{"formula": "rhombohedral nickel trifluoride", "sg": "R3̄c, rhombohedral", "xc": "LDA", "maximum local spin moment [Bohr magnetons]": 0.751}
{"formula": "manganese hexafluorozirconate", "sg": "Fm3̄m, cubic", "case": "in the MnTiF₆ lattice", "xc": "GGA-PBEsol", "maximum local spin moment [Bohr magnetons]": 4.224}
{"formula": "CsErS₂", "sg": "R3̄m, rhombohedral", "case": "biaxially strained by -1.2% in the (0001) plane", "xc": "HSE", "maximum local spin moment [Bohr magnetons]": 2.964}
{"formula": "Mg3Mn3Se4Te2", "sg": "P3m1", "case": "+1% biaxial strain in the (0001) plane", "xc": "v2-sregTM", "remark": "not the ground state", "maximum local spin moment [Bohr magnetons]": 4.420}
{"formula": "Mg2EuAs2", "sg": "P-3m1", "case": "-1.5% biaxial strain in the (0001) plane, other dimensions held", "xc": "PBEsol+D3(BJ)+U", "maximum local spin moment [Bohr magnetons]": 6.730, "total energy per atom referenced to zero strain [meV atom⁻¹]": 5.156, "average in-plane normal stress (+ tensile, − compressive) [GPa]": -2.404}
{"formula": "MnCdSe₂", "sg": "R3̄m, rhombohedral", "xc": "HSE", "maximum local spin moment [Bohr magnetons]": 3.655}
{"formula": "RbFeSe₂", "sg": "I4̄m2, tetragonal", "measured": "RbFeSe2 (C2/c): ordered moment = 2.66 μB (for Fe, moment perpendicular to chain)", "xc": "HISS", "remark": "not the ground state; doubtful: the cell isn't fully relaxed", "maximum local spin moment [Bohr magnetons]": 4.063}
{"formula": "VMoSSe₃", "sg": "P3m1, trigonal", "xc": "TASK", "maximum local spin moment [Bohr magnetons]": 1.331}
{"formula": "gadolinium oxysulfide", "sg": "P3̄m1, trigonal", "case": "in the Er₂O₂S lattice", "measured": "unstrained Gd2O2S (P-3m1): ordered moment = 6.78 μB (powder, for Gd, 1.8 K, magnetisation plateau above 12 T)", "xc": "WC", "maximum local spin moment [Bohr magnetons]": 6.876}
{"formula": "CuAgCoBr₄", "sg": "I4̄, tetragonal", "case": "uniaxially strained by -1.5% along [110]", "xc": "r²SCAN", "maximum local spin moment [Bohr magnetons]": 2.500, "total energy per atom referenced to zero strain [meV atom⁻¹]": 0.264, "uniaxial stress (+ tensile, − compressive) [GPa]": -0.204}
{"formula": "NaOsF₆", "sg": "R3̄, rhombohedral", "xc": "r2SCANh", "maximum local spin moment [Bohr magnetons]": 1.705}
{"formula": "Ba2CrSbO6", "sg": "Fm-3m", "case": "+1.5% biaxial strain in the (111) plane, other dimensions held", "xc": "PBE0", "maximum local spin moment [Bohr magnetons]": 2.646, "total energy per atom referenced to zero strain [meV atom⁻¹]": 7.155, "average in-plane normal stress (+ tensile, − compressive) [GPa]": 5.687}
{"formula": "Li₂ReBr₂Cl₄", "sg": "P1̄, triclinic", "xc": "HSE", "remark": "not the ground state", "maximum local spin moment [Bohr magnetons]": 2.148}
{"formula": "LiNi₂IO₆", "sg": "R3, rhombohedral", "xc": "WC", "maximum local spin moment [Bohr magnetons]": 1.440}
{"formula": "MnNiPdO₆", "sg": "P312, trigonal", "xc": "MS2", "maximum local spin moment [Bohr magnetons]": 2.696}
{"formula": "nickel niobate", "sg": "C2/m, monoclinic", "xc": "vdW-DF", "maximum local spin moment [Bohr magnetons]": 1.599}
{"formula": "Sr₂MnSeO₆", "sg": "I4/m, tetragonal", "xc": "GGA-PBEsol", "remark": "not the ground state", "maximum local spin moment [Bohr magnetons]": 2.562}
{"formula": "CaMnCr₄Se₈", "sg": "F4̄3m, cubic", "xc": "GGA-PBEsol", "maximum local spin moment [Bohr magnetons]": 4.200, "hole conductivity effective mass (directional harmonic mean) [m_0]": 2.078}
{"formula": "Li3CoO4", "sg": "Cmmm", "xc": "r²SCAN", "remark": "not the ground state", "maximum local spin moment [Bohr magnetons]": 1.262}
{"formula": "SrCoF6", "sg": "R-3m", "case": "+2.25% uniaxial strain along [1-100], other dimensions held", "xc": "r²SCAN", "maximum local spin moment [Bohr magnetons]": 3.471, "total energy per atom referenced to zero strain [meV atom⁻¹]": 1.730, "uniaxial stress (+ tensile, − compressive) [GPa]": 1.796}
{"formula": "AlV3O6", "sg": "R3", "xc": "HSE", "remark": "not the ground state", "maximum local spin moment [Bohr magnetons]": 1.669}
{"formula": "BaCo₂F₆", "sg": "P3̄1m, trigonal", "case": "uniaxially strained by +2.4% along [112̄0]", "xc": "r2SCAN0", "maximum local spin moment [Bohr magnetons]": 2.818}
{"formula": "La₂Mn₂O₃Te₂", "sg": "I4/mmm, tetragonal", "case": "biaxially strained by -1.6% in the (100) plane", "xc": "HSE", "remark": "doubtful: the result may have an error that comes from the set-up or the analysis", "maximum local spin moment [Bohr magnetons]": 4.245}
{"formula": "AgNi2AlO4", "sg": "I-42m", "case": "+1.2% biaxial strain in the (110) plane", "xc": "GGA-PBEsol", "maximum local spin moment [Bohr magnetons]": 1.488, "total energy per atom referenced to zero strain [meV atom⁻¹]": 1.775, "average in-plane normal stress (+ tensile, − compressive) [GPa]": 1.986}
{"formula": "AgCuF6", "sg": "P312", "xc": "SCAN+rVV10", "remark": "doubtful: the run may have ended in a false, metastable or unconverged electronic or spin state", "maximum local spin moment [Bohr magnetons]": 0.001}
{"formula": "BaCoSO", "sg": "P2₁/m, monoclinic", "measured": "BaCoSO (Cmcm): ordered moment = 2.75 μB (for Co, at 3.5 K, by neutron diffraction, on a powder)", "xc": "OFR2", "maximum local spin moment [Bohr magnetons]": 2.217}
{"formula": "Ba₂LaRuO₆", "sg": "P1̄, triclinic", "measured": "ordered moment = 1.96 μB (powder, for Ru, neutron diffraction)", "xc": "HSE", "remark": "not the ground state", "maximum local spin moment [Bohr magnetons]": 1.887}
{"formula": "rhombohedral lanthanum ferrite", "case": "at 7.5 GPa", "measured": "LaFeO3 (orthorhombic perovskite, Pnma) at ambient pressure: ordered moment = 3.9 μB (for Fe)", "xc": "HISS", "maximum local spin moment [Bohr magnetons]": 4.221}
{"formula": "ilmenite (TiFeO₃)", "measured": "ordered moment = 4 μB (ilmenite, for Fe)", "xc": "HSE", "maximum local spin moment [Bohr magnetons]": 3.594}
{"formula": "1T-vanadium diselenide", "case": "applied [11̄00]–[112̄0] shear of +3%", "xc": "HISS", "remark": "doubtful: the cells may be in different spin or electronic states, so their differences needn't come from the stated change", "maximum local spin moment [Bohr magnetons]": 1.521}
{"formula": "YCrF₆", "sg": "R3̄, rhombohedral", "xc": "r2SCAN+rVV10", "maximum local spin moment [Bohr magnetons]": 2.542}
{"formula": "Sr₂MnSnO₆", "sg": "I4/m, tetragonal", "case": "+2.4% (001) biaxial strain, out-of-plane dimension fixed", "xc": "r²SCAN", "maximum local spin moment [Bohr magnetons]": 2.667, "total energy per atom referenced to zero strain [meV atom⁻¹]": 16.44, "average in-plane normal stress (+ tensile, − compressive) [GPa]": 8.559}